{"formula": "TaWSSe3", "sg": "P-3m1", "case": "substitutional I impurity at the Se site (I_Se) (site 2 of 3), 1 in 18", "xc": "rVV10", "substitution energy E_sub [eV]": 0.12}
{"formula": "Hf3Zr2SSe9", "sg": "Cm", "case": "two-dimensional structure, 2 layers", "xc": "r2SCAN+D3(BJ)", "energy of cleavage [J m⁻²]": 0.37}
{"formula": "Ta3TiVC5", "sg": "R3m", "case": "neutral C vacancy (Vac_C) (site 3 of 5), 40-atom cell, from the pure elements", "xc": "PBEsol", "formation enthalpy [eV]": 0.86}
{"formula": "La2Sn2O7", "sg": "Fd-3m", "case": "As substituting for O (next to 4 La), 1 in 28", "xc": "HSE06", "remark": "doubtful: it includes the strain energy of another functional's geometry", "substitution energy E_sub [eV]": 11.85}
{"formula": "CsRb3Ni2Bi4", "sg": "Amm2", "xc": "PET-OMat-S+D3(BJ) (machine-learned potential)", "formation energy from the elements [eV per atom]": -0.16}
{"formula": "powellite (calcium molybdenum oxide)", "case": "substitutional H impurity at the O site (H_O), 1 in 16", "xc": "HSE06", "calculated widest DOS gap near the Fermi level EF [eV]": 2.737, "calculated HOMO-LUMO energy gap ΔEHL [eV]": 2.218, "total magnetization of the cell [μ_B]": 1, "measured": "undoped CaMoO4 (I41/a): band gap 4.76 eV (single crystal, optical absorption edge)"}
{"formula": "HfGeN2O", "sg": "Cc", "case": "(010) surface, 6.2 Å film", "xc": "MACE-MPA-0 (machine-learned potential)", "remark": "doubtful: the cells may differ in a second way, such as a distortion that only some of them made, so their differences needn't come from the stated change", "surface energy [J m⁻²]": 1.03}
{"formula": "In2AlP2As", "sg": "Cm", "xc": "GW (G0W0@PBE)", "calculated widest DOS gap near the Fermi level EF [eV]": 1.428, "calculated HOMO-LUMO energy gap ΔEHL [eV]": 1.428}
{"formula": "Al2Ga4AsP5", "sg": "P1", "xc": "PET-MAD-S 1.6+D3(BJ) (machine-learned potential)", "incompressibility [GPa]": 80}
{"formula": "Cu10Sn3", "sg": "P6_3/m", "xc": "r2SCAN+SOC", "remark": "doubtful: it includes the strain energy of another functional's geometry", "formation energy from the elements [eV per atom]": 0.03}
{"formula": "Pb2TiNbO6", "sg": "Fm-3m", "case": "substitutional Al impurity at the Pb site (Al_Pb), 1 in 8", "xc": "r2SCAN+SOC", "DOS near EF (about ±0.4 eV) [states/eV per atom]": 0.241}
{"formula": "FeSn4", "sg": "P4/mcc", "xc": "PBEsol", "cell volume per atom [A^3/atom]": 22.0}
{"formula": "CaPdBi", "sg": "F-43m", "case": "(110) surface plane, 11.8 Å film", "xc": "WC", "remark": "doubtful: it includes the strain energy of another functional's geometry", "surface energy [J m⁻²]": 0.76}
{"formula": "InSbSe", "sg": "Pm", "xc": "rVV10", "formation energy from the elements [eV per atom]": -0.28}
{"formula": "YbRu2Si2", "sg": "I4/mmm", "case": "neutral Ru vacancy, 25-atom cell, from the pure elements", "xc": "revTPSS", "remark": "doubtful: it includes the strain energy of another functional's geometry", "formation enthalpy [eV]": 2.58}
{"formula": "MoVSe2Te2", "sg": "P3m1", "xc": "WC", "DOS near EF (about ±0.4 eV) [states/eV per atom]": 0.308, "spin polarisation near the Fermi level [%]": -24.28, "maximum atom-resolved spin moment [μ_B]": 0.805}
{"formula": "Ga7AlP4As4", "sg": "P3m1", "case": "Si substituting for As (site 4 of 4), 1 in 12", "xc": "LDA", "remark": "doubtful: it includes the strain energy of another functional's geometry", "substitution energy E_sub [eV]": 1.33}
{"formula": "Rb3NiO2", "sg": "P4_12_12", "xc": "HSE06", "calculated widest DOS gap near the Fermi level EF [eV]": 2.362, "calculated HOMO-LUMO energy gap ΔEHL [eV]": 2.362, "maximum atom-resolved spin moment [μ_B]": 0.938}
{"formula": "NiAs-type titanium(II) selenide", "sg": "P6_3/mmc", "xc": "MS1", "DOS near EF (about ±0.4 eV) [states/eV per atom]": 0.616}
{"formula": "Sc8Te5S3Se2", "sg": "P1", "xc": "MACE-MPA-0 (machine-learned potential)", "formation energy from the elements [eV per atom]": -1.49}
{"formula": "Al7PSb6", "sg": "I-4m2", "case": "neutral P-on-Al antisite defect (P_Al) (site 1 of 4), 28-atom cell, from the pure elements", "xc": "r2SCAN", "formation enthalpy [eV]": 2.18}
{"formula": "Ni3Au2CuSn6", "sg": "P-31m", "case": "(11-20) surface, 7.0 Å film", "xc": "HSE06", "work function Φ [eV]": 4.09}
{"formula": "sodium zinc arsenate", "sg": "I-4", "case": "substitutional Hg impurity at the Zn site (Hg_Zn), 1 in 5", "xc": "HSE06", "calculated widest DOS gap near the Fermi level EF [eV]": 4.258, "calculated HOMO-LUMO energy gap ΔEHL [eV]": 4.258}
{"formula": "MgLaIrSi2", "sg": "I-4m2", "case": "(100) surface plane, 8.2 Å film", "xc": "r2SCAN+rVV10", "work function Φ [eV]": 3.68}
{"formula": "KPdH", "sg": "Cmcm", "xc": "HSE06", "calculated E_gap [eV]": 1.77}
{"formula": "Ni5Al", "sg": "Pmmn", "xc": "PBEsol+DMFT", "highest long-lived on-site d-electron moment in the paramagnetic (PM) phase [μ_B]": 0.200, "maximum short-time (τ = 0) d-shell moment [μ_B]": 1.017, "quasiparticle mass enhancement 1/Z": 1.822}
{"formula": "SnGe4Si", "sg": "Pm", "case": "neutral Sn vacancy (V_Sn) (next to 4 Ge), 24-atom cell, from the pure elements", "xc": "HSE06", "remark": "doubtful: it includes the strain energy of another functional's geometry", "formation enthalpy [eV]": 2.59}
{"formula": "pentatantalum trisilicide", "sg": "Fmmm", "case": "substitutional Cd impurity at the Si site (Cd_Si) (10-fold site), 1 in 12", "xc": "HSE06", "DOS near EF (about ±0.4 eV) [states/eV per atom]": 0.254}
{"formula": "Ca2MgAg3", "sg": "P-3m1", "xc": "PET-OMAD-S (machine-learned potential)", "formation energy from the elements [eV per atom]": -0.25}
{"formula": "Zr3Fe2Rh", "sg": "P4/mmm", "case": "(101) surface plane, 12.0 Å film", "xc": "r2SCAN", "mean nearest-neighbour distance [Å]": 2.703, "z_max − z_min of the slab's atomic positions [Å]": 11.07, "min. internuclear distance [Å]": 2.637}
{"formula": "Sr2PdAuZn2", "sg": "Pmc2_1", "xc": "HSE06", "calculated E_gap [eV]": 0.00}
{"formula": "MnCo5", "sg": "P4/mmm", "xc": "SevenNet-0 (machine-learned potential)", "softest optical mode frequency at q = 0 (negative if unstable) [cm⁻¹]": 93.89}